DFT results

BaCaRu2O6 in #156 by SevenNet-0 (machine-learned potential) → volume 15.0 Å³ per atom
Hf3Co4Ge4 in #71 by PET-OMat-S (machine-learned potential) → polycrystalline shear modulus in the Voigt-Reuss-Hill approximation 92.85 GPa, modulus of elasticity (Hill average) 235.3 GPa, Hill-averaged Poisson ratio 0.267, speed of sound (longitudinal, polycrystalline) 5.195 km s⁻¹, vt (polycrystal) 2.928 km s⁻¹, elastic Debye temperature θD 395.0 K
HfPtSi in P-62m by PBEsol → volume 15.8 Å³ per atom; vs measured: HfPtSi (Pnma): volume 15.91 Å³/atom (diffraction)
Zr2WAl2 in #127 by r²SCAN+SOC → heat of formation -0.26 eV atom⁻¹
CuCo5 in Cmmm, +1.5% biaxial strain in the (100) plane by HSE03 → theoretical bandgap energy 0.00 eV
YLuGe2O7 in #5 by LMBJ → theoretical minimum direct band gap 6.146 eV
SnMgSe2 in #26, keeping the PbMgSe2 lattice by HSE06 → electron effective mass m* 0.49 m₀
KIrF6 (potassium hexafluoroiridate(V)) in #166 by LDA → highest spin magnetic moment among all atomic sites 0.855 μ_B